{"formula": "RbPdCrF6", "sg": "F-43m", "xc": "r²SCAN+U", "formation energy [eV per atom]": -2.51}
{"formula": "TbMgPd", "sg": "P-62m", "xc": "DFT (PBE)", "formation energy [eV per atom]": -0.68}
{"formula": "Mg5Co2O7", "sg": "C2/m", "xc": "r²SCAN+U", "formation energy [eV per atom]": -2.53}
{"formula": "ordered In0.5Ga0.5Te", "sg": "C2/m", "xc": "DD-r²SCANH with spin-orbit coupling", "excess of the least direct gap over the band gap by DD-r2SCANH [eV]": 0.09}
{"formula": "Li2FeO4", "sg": "I-42d", "xc": "DFT (PBE)", "volume [Å³ per atom]": 11.9}
{"formula": "ZrSe2I2", "sg": "C2/m", "xc": "r²SCAN+rVV10", "density [g/cm³]": 5.12, "energy above competing phases [meV/atom]": -8, "cohesive energy [eV/atom]": 3.89}
{"formula": "Al3CrO6", "sg": "Cm", "xc": "r²SCAN+U", "net magnetic moment [μB per atom]": 0.00}
{"formula": "TaI4Br", "sg": "C2/m", "xc": "r²SCAN+D4", "formation energy [eV per atom]": -0.64}
{"formula": "Rb2AgAuCl4", "sg": "Fmmm", "xc": "r²SCAN+rVV10", "net magnetic moment [μB per atom]": 0.00}
{"formula": "Rb2Pt", "sg": "P6_3/mmc", "xc": "hybrid DFT (HSE06)", "calculated least direct gap [eV]": 2.27}
{"formula": "TlTaB2O6", "sg": "Cc", "xc": "DFT (r2SCAN)", "density [g/cm³]": 6.09, "energy above competing phases [meV/atom]": 1, "cohesive energy [eV/atom]": 6.50}
{"formula": "V2Tc2O9", "sg": "C2/m", "xc": "r²SCAN+U", "largest atomic moment [μB]": 1.05, "magnetisation [T]": 0.00, "lead of parallel spins over the best other order [meV per magnetic atom]": -212}
{"formula": "Na2Mn5As4", "sg": "R-3m", "xc": "DFT (r2SCAN)", "density [g/cm³]": 4.63}
{"formula": "CsGaHP3O10", "sg": "C2", "measured": "volume = 14.22 Å³/atom (295 K, diffraction)", "xc": "DFT (r2SCAN)", "volume [Å³ per atom]": 14.3}
{"formula": "TlBr (thallium(I) bromide)", "sg": "R-3", "measured": "TlBr (Pm-3m): cohesive energy = 2.4 eV per atom; TlBr (cubic, Pm-3m): density = 7.557 g/cm³ (290.3 K)", "xc": "DFT (PBE)", "density [g/cm³]": 5.17, "energy above competing phases [meV/atom]": 49, "cohesive energy [eV/atom]": 2.53}
{"formula": "Ag2SiP2", "sg": "I-42d", "xc": "DFT (r2SCAN)", "formation energy [eV per atom]": -0.12}